DFT results

crystal & symmetry & case & functional & remark & result & lab value \\
\hline
ZrRu$_{3}$B & Pm$\bar{3}$m & - & SevenNet-l3i5 (machine-learned potential) & without LO-TO splitting & highest-frequency Γ mode without LO–TO splitting 556 cm⁻¹ & - \\
SrZnGa$_{2}$O$_{5}$ & C2 & - & r²SCAN & - & electron effective mass m* 0.27 m_e & - \\
LaTeF & C2/m & - & PBEsol & - & volume 27.7 A^3/atom & - \\
D022 VNi3 & I4/mmm & +1.5% biaxial strain in the (001) plane & AM05 & - & volume 10.9 A^3/atom & unstrained VNi3 (I4/mmm): volume 11.14 Å³/atom (diffraction) \\
HfTiAg & P4/nmm & - & MACE-MPA-0 (machine-learned potential) & without LO-TO splitting & highest-frequency Γ mode without LO–TO splitting 267 cm⁻¹ & - \\
ZnHfN$_{2}$ & I$\bar{4}$2d & - & PET-OMat-S (machine-learned potential) & - & arithmetic mean of the Voigt and Reuss shear moduli 46.55 GPa; modulus of elasticity (Hill average) 125.5 GPa; second-order elastic constant C$_{11}$ 167.4 GPa; second-order elastic constant C$_{12}$ 112.2 GPa; second-order elastic constant C$_{13}$ 120.0 GPa; second-order elastic constant C$_{33}$ 202.5 GPa & - \\
YLu$_{3}$C$_{2}$F$_{4}$ & Cm & - & PBEsol & doubtful & static dielectric constant 25.0 & - \\
MgZn$_{4}$S$_{5}$ & R3m & in the unit cell of MgCd$_{4}$S$_{5}$ & HSE06 & - & calculated electronic band gap 2.49 eV & - \\
NaLa2TaSO5 & Pc & - & HSE06 & - & calculated electronic band gap 4.85 eV & - \\
CdZn$_{4}$SeTe$_{4}$ & R3m & (10$\bar{1}$0) in-plane biaxial strain of +2.4% & PET-MAD-S 1.6 (machine-learned potential) & - & lowest zone-center optical phonon frequency (negative if imaginary) 26.89 cm⁻¹ & - \\
Si$_{2}$CN$_{4}$ & Aea2 & strained +1.5% in shear between [001] and [100] & r²SCAN & - & static dielectric constant 6.3 & - \\
Zr$_{3}$GeSn$_{2}$ & P3m1 & - & HSE03 & - & volume 25.4 A^3/atom & - \\